Calculations on LaCrReO6 [F-43m, #216] with DFT-r2SCAN yield a maximum local magnetic moment of 2.09 μB, a magnetization of 0.21 T, a Fermi-level spin polarization magnitude of 100 % and a lowest energy among non-FM spin configurations, referenced to FM of 189 meV per magnetic atom. Calculations on Na3Cr(PO4)2 [C2/m, #12] with DFT-r2SCAN yield a maximum local magnetic moment of 2.43 μB, a magnetization of 0.00 T and a lowest energy among non-FM spin configurations, referenced to FM of -3 meV per magnetic atom. In the lab, Na3Cr(PO4)2 (C2/c) shows a saturation moment per atom of 0.2071 μB (powder, in a saturating field, 1.6 K, pulsed-field magnetisation scaled to SQUID data). Calculations on Li2EuSb2 [P4/nmm, #129] with DFT-PBE yield a maximum local magnetic moment of 6.79 μB, a magnetization of 0.00 T, a Fermi-level spin polarization magnitude of 0.0 % and a lowest energy among non-FM spin configurations, referenced to FM of 0.0 meV per magnetic atom. Calculations on TaNi2B2 [I4/mmm, #139] with DFT-r2SCAN (remark: the magnetic order is undecided) yield a maximum local magnetic moment of 0.16 μB, a magnetization of 0.00 T, a Fermi-level spin polarization magnitude of 0.0 % and a lowest energy among non-FM spin configurations, referenced to FM of -0.9 meV per magnetic atom. Calculations on TlCu2F7 [Imma, #74] with r2SCAN+rVV10 yield a maximum local magnetic moment of 0.75 μB, a magnetization of 0.00 T and a lowest energy among non-FM spin configurations, referenced to FM of -29 meV per magnetic atom. With r2SCAN+U+rVV10, we obtain for NaHgMnF6 [P2_1, #4] (remark: the magnetic order is undecided) a maximum local magnetic moment of 3.25 μB, a magnetization of 0.40 T and a lowest energy among non-FM spin configurations, referenced to FM of 0.0 meV per magnetic atom. Calculations on NaMn2F6 [C2] with r2SCAN+U yield a maximum local magnetic moment of 4.15 μB, a magnetization of 0.00 T and a lowest energy among non-FM spin configurations, referenced to FM of -1 meV per magnetic atom. With DFT-r2SCAN, we obtain for MnCo3P2 [Pmn21] a maximum local magnetic moment of 3.23 μB, a magnetization of 0.00 T, a Fermi-level spin polarization magnitude of 0.0 % and a lowest energy among non-FM spin configurations, referenced to FM of -5 meV per magnetic atom. With DFT-r2SCAN, we obtain for Ca2MnAlAsO3 [P4/nmm, #129] a maximum local magnetic moment of 3.58 μB, a magnetization of 0.00 T and a lowest energy among non-FM spin configurations, referenced to FM of -527 meV per magnetic atom. With r2SCAN+U, we obtain for Ni7O8 [P2/m, #10] (remark: the magnetic order is undecided) a maximum local magnetic moment of 1.67 μB, a magnetization of 0.33 T, a Fermi-level spin polarization magnitude of 100 % and a lowest energy among non-FM spin configurations, referenced to FM of -53 meV per magnetic atom. Calculations on inverse Heusler Fe2NiSi with DFT-r2SCAN yield a maximum local magnetic moment of 2.90 μB, a magnetization of 1.42 T, a Fermi-level spin polarization magnitude of 20 % and a lowest energy among non-FM spin configurations, referenced to FM of 65 meV per magnetic atom. In experiments on it, the saturation moment per atom is 1.025 μB (inverse Heusler, Hg2CuTi type, SQUID magnetometry). Calculations on palladous chloride [P-3, #147] with r2SCAN+rVV10 yield a maximum local magnetic moment of 1.19 μB, a magnetization of 0.00 T and a lowest energy among non-FM spin configurations, referenced to FM of -9 meV per magnetic atom.